Calculated properties

Rb2Li2PuO4 (C2/m)
functional: r2SCAN meta-GGA
magnetization M: 0.00 μB per atom

Tl2CrHf2S6 (C2/m)
functional: r2SCAN meta-GGA
magnetization M: 0.00 μB per atom

Mg2Sc3VS8 (R-3m)
functional: r2SCAN meta-GGA
magnetization M: 0.00 μB per atom

Eu2Mg3H10 (C2/m)
functional: r2SCAN meta-GGA
magnetization M: 0.93 μB per atom

VCrMnAl (F-43m)
functional: r2SCAN meta-GGA
magnetization M: 0.75 μB per atom

Ba3AgRu2O9 (P-3m1)
functional: r2SCAN meta-GGA
magnetization M: 0.00 μB per atom

pyrochlore Y2Rh2O7
functional: r2SCAN meta-GGA
magnetization M: 0.18 μB per atom

EuNpO4 (R-3m)
functional: r²SCAN+U
magnetization M: 1.33 μB per atom

CsAg4Mn3Cl12 (R32)
functional: r²SCAN+U+rVV10
magnetization M: 0.70 μB per atom

CuMg30NiO32 (P4/mmm)
functional: r²SCAN+U
magnetization M: 0.02 μB per atom

TiNi2Pt8 (C2/m)
functional: r2SCAN meta-GGA
magnetization M: 0.25 μB per atom

Ag2Cu2F7 (Fd-3m)
functional: r2SCAN meta-GGA
magnetization M: 0.27 μB per atom

KIn2TiBr6 (P-1)
functional: r²SCAN+U+rVV10
magnetization M: 0.10 μB per atom

EuZn(OH)4·H2O (P-1)
functional: r2SCAN meta-GGA
magnetization M: 0.53 μB per atom

Ti5Ta2Pd (Fmm2)
functional: r2SCAN meta-GGA
magnetization M: 0.02 μB per atom

La2NiIr4As3 (P-4m2)
functional: r2SCAN meta-GGA
magnetization M: 0.00 μB per atom

Sr8NiCu2 (C2/m)
functional: r²SCAN+rVV10
magnetization M: 0.01 μB per atom

Ba4AuI2Br (P2/m)
functional: r²SCAN+rVV10
magnetization M: 0.00 μB per atom

NaYbSe2 (R-3m)
functional: r2SCAN meta-GGA
magnetization M: 0.00 μB per atom
experimental value: saturation moment per atom 0.375 μB (single crystal, in a saturating field, in the basal plane, 0.47 K, high-field magnetization)

Mo2Fe21B6 (Fm-3m)
functional: r2SCAN meta-GGA
magnetization M: 1.60 μB per atom

MnIrPtGa (I-4m2)
functional: r2SCAN meta-GGA
magnetization M: 0.00 μB per atom

Tl2PbNi2O6 (C2/m)
functional: r²SCAN+U
magnetization M: 0.25 μB per atom

Pb2NiNpO8 (Cmmm)
functional: r²SCAN+U
magnetization M: 0.00 μB per atom

Cs3CeBi2S6 (C2/m)
functional: r²SCAN+rVV10
magnetization M: 0.08 μB per atom